DFT results

Q: What does GGA-PBEsol give for the (010) surface of Cs2BaI4 in C2/m (10.1 Å film)?
A: The electron affinity is 2.1 eV.

Task: estimate the r²SCAN result for the neutral point defect Vac_Te (site 1 of 2) in a sheet of CuAlTe2 (simulation box of 36 atoms).
Answer: electron affinity 3.6 eV

Q: What does GGA-PBEsol give for the (100) Cd5S4Te surface in I-4m2 (8.5-Å-thick slab)?
A: The electron affinity is 4.3 eV.

In the lab, GeS (Pnma) shows an electron affinity of 4.11 eV (photoemission ionisation energy minus band gap).
Task: estimate the r²SCAN+rVV10 result for a two-dimensional crystal of orthorhombic GeS in Pnma (2 layers thick).
Answer: electron affinity 3.5 eV

Q: What does GGA-PBEsol give for the (010) fergusonite LuNbO4 surface (5.4-Å-thick slab)?
A: The electron affinity is 3.3 eV.

Task: estimate the LAK result for a sheet of HRhS2.
Answer: electron affinity 4.7 eV

Q: What does GGA-PBEsol give for the (010) surface of BaCu2Sb2Se6 in P-1 (13.6 Å film)?
A: The electron affinity is 4.8 eV.

Task: estimate the GGA-PBEsol result for the (11-20) surface of ZrHgS2 in R-3m (3.6 Å film).
Answer: electron affinity 4.9 eV

Task: estimate the r²SCAN+rVV10 result for a two-dimensional crystal of Bi2PoSe2 in R3m (2 layers thick) (remark: doubtful).
Answer: electron affinity 5.8 eV

Task: estimate the HSEsol result for the (100) CsRbSb2S4 surface in C2 (7.9-Å-thick slab).
Answer: electron affinity 1.7 eV

Task: estimate the r²SCAN result for the (100) LiBaGaP2 surface in C2/m (16.2-Å-thick slab).
Answer: electron affinity 2.6 eV

Task: estimate the HSE result for the (010) Sn2Ge3Se4Te surface in Cm (4.1-Å-thick slab).
Answer: electron affinity 3.7 eV

Task: estimate the HSEsol result for the (001) RhAsTe surface in P213 (12.3-Å-thick slab).
Answer: electron affinity 4.6 eV

Q: What does HSE give for the (10-10) MgCuP surface in P-62m (21.7-Å-thick slab)?
A: The electron affinity is 2.7 eV.

Q: What does rVV10 give for a two-dimensional crystal of CaI2 in R-3m (1 ML)?
A: The electron affinity is 3.0 eV.

Task: estimate the N12 result for the (110) surface of WSb2S in C2/m (12.5 Å film).
Answer: electron affinity 4.2 eV